Simulation summary

Mg3Ga2O6 (R3m, no. 160) by r2SCAN meta-GGA => mean electron mass 0.31 m_e
lutetium polonide (LuPo) (Fm-3m, no. 225) by GGA-PBEsol => volume 29.0 Å³/atom; vs measured: volume = 29.20 Å³/atom (diffraction)
Ba2ZnF6 (I4/mmm) by GLLB-SC => theoretical smallest direct gap 9.316 eV
CdMn3Se2Te2 (R3m), at 0.5 GPa by GGA-PBEsol (remark: not the ground state) => volume 27.9 Å³/atom
InAlB2N4 (I-42m) by MACE-MPA-0 (machine-learned potential) (remark: without LO-TO splitting) => top optical phonon 870 cm-1
MgPd4Ag4 (I4/mmm), +1.5% biaxial strain in the (110) plane by GGA-PBEsol => theoretical band gap 0.00 eV
Co2FeSi (Pm-3m) by SevenNet-l3i5 (machine-learned potential) => volume 11.2 Å³/atom
ordered Ga0.5Al0.5As0.75Sb0.25 (R3m, no. 160) by evGW0@r2SCAN => theoretical smallest direct gap 1.230 eV